First-principles data

Te3Se4 (C2/m) by HSE06+D3(BJ) (remark: doubtful) => calculated band-gap energy 0.29 eV
tetragonal Mn₄AuAl₅ intermetallic (P4/mmm) by LDA => calculated band-gap energy 0.00 eV
monoclinic Mg₂Hg₅S₅Se₂ (Cm) by HSE06 => calculated band-gap energy 0.92 eV
BaAuP (P-6m2), +1.5% uniaxial strain along [0001] by PBEsol => calculated band-gap energy 0.00 eV
ScInO3 (Pmn21) by GW (G₀W₀@r2SCAN) => calculated band-gap energy 3.80 eV
orthorhombic copper indium telluride (CuInTe₂) (Pmn2₁) by HSE06 => calculated band-gap energy 0.32 eV; vs measured: CuInTe2 (I-42d): band gap 0.95 eV
Li2SnTe3 (Cc) by MN15-L => calculated band-gap energy 1.57 eV
orthorhombic molybdenum arsenide (MoAs₂) (Cmc2₁) by SCAN => calculated band-gap energy 0.00 eV; vs measured: MoAs2 (C2/m): band gap 0 eV (a metal, no gap)
cubic LiNbFeSn intermetallic (F4̄3m), +1% biaxial strain in the (001) plane by r2SCAN => calculated band-gap energy 0.80 eV
monoclinic magnesium copper gold germanide (Mg₈Cu₅AuGe₂) (C2/m), at 8 GPa by HSE06 => calculated band-gap energy 0.00 eV
cubic potassium silver fluoride (KAgF₃) (Pm3̄m) by LDA => calculated band-gap energy 0.00 eV
TiMo2Si3C6 (P3m1) by HSE06 => calculated band-gap energy 0.00 eV
rhombohedral Ba₃SiS₄O (R3m), at 1.5 GPa by HSE06 => calculated band-gap energy 3.87 eV
Sr2TeSe (P4/mmm) by evGW0@r2SCAN => calculated band-gap energy 2.15 eV
hexagonal MgPbSSe (P6̄m2), +0.8% biaxial strain in the (0001) plane by GW (G₀W₀@PBE) => calculated band-gap energy 1.10 eV
trigonal platinum tin tantalum sulfide (PtSn₂Ta₂S₁₀) (P3̄m1) by HSE06+D3(BJ) => calculated band-gap energy 0.00 eV
tetragonal lead germanide (PbGe₃) (P4̄m2), +1% biaxial strain in the (110) plane by HSE06 => calculated band-gap energy 0.00 eV
trigonal Ag₄In₃Sn₃ intermetallic (P3m1) by HSE06 => calculated band-gap energy 0.00 eV
hexagonal cesium manganese bromide (CsMnBr₃) (P6₃/mmc), -1% biaxial strain in the (0001) plane by HSE06 (remark: not the ground state) => calculated band-gap energy 3.50 eV
orthorhombic Ni₃Ag₅ intermetallic (Cmmm), spins ferromagnetic by r2SCAN => calculated band-gap energy 0.00 eV
hexagonal lutetium iodide (LuI₃) (P6₃/m) by HSEsol => calculated band-gap energy 3.16 eV; vs measured: LuI3 (R-3): band gap 4.2 eV
monoclinic strontium zirconium oxide (Sr₂Zr₃O₈) (C2/m), at 4 GPa by r2SCAN+D3(BJ)-ATM => calculated band-gap energy 4.46 eV
monoclinic GeIBr₂ (C2/m), at 1 GPa by HSE06+D3 => calculated band-gap energy 3.14 eV
triclinic C₁₈H₁₂N₂S₂ (P1̄), at 2 GPa by rVV10 => calculated band-gap energy 0.19 eV